compound	space group	system	theory	result	measured
ordered In0.75Ga0.25As	No. 8	(010) facet, 4.2 Å thick layer	DFT-PBEsol	valence band maximum below the vacuum level 5.1 eV	-
ordered Ga0.5Al0.5Sb	No. 160	(11-20) facet, 13.2 Å thick layer	PBEsol+D3	electron affinity (EA) 3.9 eV	-
ReSTe	No. 186	isolated sheet, 3L	PBE+D3(BJ)	cleavage energy Ecl 0.7 J/m²	-
gupeiite (Fe3Si)	-	(110) facet, 3.9 Å thick layer	DFT-PBEsol	average nearest-neighbour interatomic distance 2.383 Å; distance between the top and bottom atomic planes of the slab 2.201 Å; separation of the closest pair of atoms 2.381 Å	-
ordered Si0.5Ge2.5P4	No. 6	-	PET-OMAD-S (machine-learned potential)	max. Γ phonon freq. (computed cell) 472.3 1/cm	-
wurtzite AlAs	-	(10-10) facet, 3.5 Å thick layer	hybrid DFT (HSE06)	electron affinity (EA) 2.8 eV	AlAs (F-43m): electron affinity 3.5 eV (approximate value)
ordered In0.75Ga0.25P	No. 215	Te-on-P substitution, 6.25% Te-doped	DFT (LDA)	calculated largest gap near EF 0.670 eV; calculated HOMO-LUMO gap 0.000 eV	In0.75Ga0.25P (P63mc): band gap 1.6 eV (nanostructure, 10 K, photoluminescence assigned to band-to-band emission)
Sb2S3	No. 62	-	PBE+D3(BJ)	calculated energy gap 1.2 eV	band gap 1.7 eV (0 K)
TiMo	No. 65	(100) facet, 6.3 Å thick layer	DFT-PBE	surface energy 2.5 J/m²	-
MgZrN2	No. 166	(11-20) facet, 6.4 Å thick layer	rVV10	valence band maximum below the vacuum level 4.2 eV	-
Mg2ZnO3	No. 164	-	HSE06+D3(BJ)-ATM	calculated energy gap 4.9 eV	-
β-H2NiO2	-	isolated sheet, 2L	rev-vdW-DF2	me* 0.76 m₀	-
BiSbSeTe2	No. 10	isolated sheet, 2L	hybrid DFT (HSE06)	calculated min. direct gap 0.861 eV	-
TaNbO5	No. 26	-	DFT (r2SCAN)	GH 20.08 GPa; modulus of elasticity (Hill average) 46.57 GPa	-
Cd4ZnTe5	Cm	neutral Te vacancy (site 1 of 5), 30-atom cell, from the pure elements	PET-OMAD-S (machine-learned potential)	ΔEf 2.4 eV	-
LiPd2Sn	Fm-3m	-	DFT (r2SCAN)	density of electronic states g(E) within roughly 0.4 eV on either side of the Fermi level 0.384 states/eV per atom	-
ordered Mg0.5Zn0.5O	No. 31	(100) facet, 6.6 Å thick layer	PBE0@PBE	calculated min. direct gap 4.692 eV	Mg0.5Zn0.5O (alloy, P63mc): band gap 4.5 eV (film)
MoGeSi	No. 107	neutral Ge-site vacancy, simulation box of 27 atoms	DFT (LDA)	density of electronic states g(E) within roughly 0.4 eV on either side of the Fermi level 0.389 states/eV per atom	-
ordered GeSe0.5S0.5	No. 26	isolated sheet, 2L	HSE06@PBE	calculated min. direct gap 1.828 eV	bulk GeSe0.5S0.5 (alloy, Pnma): smallest direct gap 1.38 eV (polarised absorption and photoreflectance)
Ta2W2TiC5	No. 139	(110) facet, 8.8 Å thick layer	DFT (r2SCAN)	work function 3.8 eV	-
InAl2P2As	No. 44	-	MACE-MPA-0+D3(BJ) (machine-learned potential)	cell volume per atom 23 Å³/atom	-
Cu2O	No. 224	-	DFT (LDA)	GH 4.79 GPa; modulus of elasticity (Hill average) 14.21 GPa; C11 159.3 GPa; C12 141.8 GPa; C44 3.13 GPa; Poisson's ratio (Hill) 0.484	shear modulus 10.35 GPa (Cu2O type, Hill average from single-crystal elastic constants, ultrasonic pulse), Young's modulus 30.1 GPa, C11 126.1 GPa (cuprite, 293 K), C12 105 GPa, C44 12.1 GPa (pulse-echo), Poisson's ratio 0.453 (Cu2O type, 293 K, Hill average from single-crystal elastic constants, ultrasonic pulse)
rutile-type MoO2	-	-	DFT (LDA)	unit cell dimension a 4.851 Å; unit cell dimension c 2.667 Å; calculated density 6.771 g/cm3; average nearest-neighbour interatomic distance 1.932 Å; separation of the closest pair of atoms 1.932 Å	a = 4.847, c = 2.814 Å (diffraction); MoO2 (P21/c): density 6.4 g/cm³ (283 K)
zinc-blende TaC	-	neutral F in an interstitial position, simulation box of 32 atoms	DFT-PBE	density of electronic states g(E) within roughly 0.4 eV on either side of the Fermi level 0.368 states/eV per atom	-